{"formula": "Ti7AlN2", "sg": "Fm-3m", "xc": "AM05", "mean atomic volume [Å^3/atom]": 13.8}
{"formula": "Cu2 Ge1 Se3", "sg": "Cc, No. 9", "case": "uniaxial [100] strain of +1%", "xc": "PET-OMat-S (machine-learned potential)", "mean atomic volume [Å^3/atom]": 22.4, "measured": "unstrained Cu2 Ge1 Se3 (Cc): volume = 21.48 Å³/atom (293 K, diffraction)"}
{"formula": "Ga1 In1 Lu4 N2", "sg": "P-6m2, No. 187", "xc": "HSE06", "mean atomic volume [Å^3/atom]": 18.9}
{"formula": "S2 Sn1 Te2 Zr1", "sg": "P-3m1, No. 164", "xc": "vdW-DF2", "mean atomic volume [Å^3/atom]": 30.0}
{"formula": "Sc2In2GaN5", "sg": "R3m", "case": "at 5 GPa", "xc": "PBEsol", "mean atomic volume [Å^3/atom]": 11.1}
{"formula": "Ba1 O4", "sg": "P2/m, No. 10", "xc": "r2SCAN+D3(BJ)", "mean atomic volume [Å^3/atom]": 15.2}
{"formula": "Al1 Nb2 Ru4 Ti1", "sg": "R-3m, No. 166", "case": "+1% isotropic strain within the (0001) plane", "xc": "r2SCAN+D3(BJ)-ATM", "mean atomic volume [Å^3/atom]": 14.9}
{"formula": "Fe5 Mn2 Ni3", "sg": "P2/m, No. 10", "xc": "optPBE-vdW", "remark": "doubtful", "mean atomic volume [Å^3/atom]": 11.2}
{"formula": "Bi1 Sc1 Se1 Te2", "sg": "R-3m, No. 166", "xc": "rev-vdW-DF2", "mean atomic volume [Å^3/atom]": 30.1}
{"formula": "orthorhombic CaZrO3", "sg": "Pnma", "case": "at 8 GPa", "xc": "PBEsol", "mean atomic volume [Å^3/atom]": 12.2, "measured": "CaZrO3 (Pnma) at ambient pressure: volume = 12.87 Å³/atom (diffraction)"}
{"formula": "Co4 Mn3", "sg": "I4/mmm, No. 139", "xc": "MEAM (force field)", "mean atomic volume [Å^3/atom]": 11.3}
{"formula": "Ge1 P4 Sn1 Zn2", "sg": "C2, No. 5", "case": "atomic ordering with C2 symmetry", "xc": "SevenNet-l3i5+D3(BJ) (machine-learned potential)", "mean atomic volume [Å^3/atom]": 21.0}
{"formula": "N2 O1 Zr2", "sg": "I4/mmm, No. 139", "xc": "SevenNet-l3i5+D3(BJ) (machine-learned potential)", "mean atomic volume [Å^3/atom]": 18.1}
{"formula": "Co1 Pd1 Si2", "sg": "P2₁, No. 4", "xc": "r2SCAN", "mean atomic volume [Å^3/atom]": 12.2}
{"formula": "Cd5 Se7 Zn2", "sg": "R3m, No. 160", "xc": "SevenNet-0 (machine-learned potential)", "mean atomic volume [Å^3/atom]": 28.1}
{"formula": "C₂H₈CdI₂N₄Se₂", "sg": "P2₁/c, No. 14", "xc": "rVV10", "mean atomic volume [Å^3/atom]": 16.2}
{"formula": "Al1 Cu1 Ir1 Zr1", "sg": "F-43m, No. 216", "xc": "PET-OMat-S (machine-learned potential)", "mean atomic volume [Å^3/atom]": 15.8}
{"formula": "Ag1 Bi1 Br6 Rb2", "sg": "Fm-3m, No. 225", "xc": "PET-OMat-S (machine-learned potential)", "mean atomic volume [Å^3/atom]": 37.2}
{"formula": "Al2 Mo5 W1", "sg": "P-4m2, No. 115", "xc": "HSEsol", "mean atomic volume [Å^3/atom]": 14.7}
{"formula": "Pd1 Y3 Zn2", "sg": "P4/mmm, No. 123", "xc": "r2SCAN", "mean atomic volume [Å^3/atom]": 22.2}
{"formula": "MnPdPt2Ni2", "sg": "P2/m", "xc": "PET-OMat-S (machine-learned potential)", "mean atomic volume [Å^3/atom]": 13.7}
{"formula": "Ge1 Mg4 O8 Si1", "sg": "F-43m, No. 216", "case": "+0.75% isotropic strain within the (001) plane", "xc": "rigid-ion Morse (force field)", "mean atomic volume [Å^3/atom]": 10.1}
{"formula": "Ag6 Al1 Cd1", "sg": "P4/mmm, No. 123", "xc": "HSE06", "mean atomic volume [Å^3/atom]": 17.7}
{"formula": "Fe4 Ni2 Pd1 Pt1", "sg": "Cmmm, No. 65", "case": "at p = 5 GPa", "xc": "MACE-MPA-0 (machine-learned potential)", "mean atomic volume [Å^3/atom]": 12.5}